| crystal | space group | system | functional | remark | result | experiment |
|---|---|---|---|---|---|---|
| C5H10F6N2O4Se2 | P2_1/c | - | rVV10 | without LO-TO splitting | highest-frequency Γ mode without LO–TO splitting 3187 cm-1 | - |
| Cr2O3 (chromia) | Immm | parallel spins | PBEsol+U | - | maximum site-projected spin moment 2.489 μ_B | Cr2O3 (R-3c): ordered moment 2.8 μB (for Cr, 4.2 K) |
| Cd3Hg3SSe5 | Cm | - | MACE-MPA-0 (machine-learned potential) | - | Hill shear modulus 12.69 GPa; VRH Young's modulus 34.46 GPa; VRH Poisson's ratio 0.358; polycrystalline longitudinal sound velocity 3.017 km s⁻¹; polycrystalline shear wave velocity 1.419 km s⁻¹; Debye temperature from elastic wave velocities 153.0 K | - |
| Ti5FeZn4 | P4/mmm | - | DFT-r2SCAN | doubtful | electronic density of states near the Fermi level (within about 0.2 eV) 0.568 states/eV per atom; near-E_F spin polarization 4.15 %; maximum site-projected spin moment 1.602 μ_B; element-resolved orbital moment for the most magnetic element 0.026 μ_B | - |
| Sn4GeSi3 | P3m1 | - | rSCAN | - | electronic density of states near the Fermi level (within about 0.2 eV) 0.224 states/eV per atom | - |
| Cu4SnGeTe6 | Cm | uniaxial [010] strain of -1% | DFT-PBEsol | - | electronic density of states near the Fermi level (within about 0.4 eV) 0.235 states/eV per atom; ΔE vs. the undeformed cell 0.611 meV/atom; longitudinal stress in uniaxial tension (+) or compression (−) -0.683 GPa | - |
| ferrocene (C10H10Fe) | P2_1/c | under 4 GPa | HSE06+D3(BJ) | - | computed minimum direct band gap 4.995 eV | - |
| SiO2 (silica) | I4_1/amd | - | DFT-PBEsol | - | computed energy band gap 6.03 eV | SiO2 (α-quartz, P3121): band gap 8.9 eV |
| Mg3Hg3S4Se2 | P3m1 | - | M11-L | - | conduction-band effective mass 0.19 m₀ | - |
| Ca6SnSiNF | F-43m | - | DFT-r2SCAN | - | VRH Poisson's ratio 0.168; polycrystalline longitudinal sound velocity 6.030 km s⁻¹; polycrystalline shear wave velocity 3.810 km s⁻¹; Debye temperature from elastic wave velocities 442.1 K | - |
| CaRhC | P4_2/mmc | - | DFT-r2SCAN | - | average volume per atom 16.7 Å³ per atom | - |
| NpIr2Si2 | P4/nmm | uniaxial [001] strain of +1.5% | r2SCAN+SOC | not the ground state | electronic density of states near the Fermi level (within about 0.2 eV) 0.620 states/eV per atom; maximum site-projected spin moment 3.321 μ_B; magnitude of the largest atomic orbital magnetic moment 2.290 μ_B | - |
| Sc2Te3 (scandium(III) telluride) | R-3c | - | DFT-r2SCAN | - | average volume per atom 30.6 Å³ per atom | Sc2Te3 (Fddd): volume 29.41 Å³/atom (298 K, diffraction) |
| γ-Ba4Ta2O9 | P6_3/m | under 8 GPa | DFT-r2SCAN | - | average volume per atom 16.4 Å³ per atom | Ba4Ta2O9 (P63/m) at ambient pressure: volume 17.83 Å³/atom (diffraction) |
| Ti2MoNi | P4/mmm | - | DFT-r2SCAN | - | second-order elastic constant C13 105.6 GPa; second-order elastic constant C33 287.9 GPa; second-order elastic constant C44 35.38 GPa; VRH Poisson's ratio 0.376; polycrystalline longitudinal sound velocity 5.708 km s⁻¹; polycrystalline shear wave velocity 2.547 km s⁻¹ | - |
| HfTiVTe6 | P3m1 | +1.6% biaxial strain in (0001), no Poisson relaxation | HSE06+D3(BJ) | - | computed energy band gap 0.00 eV | - |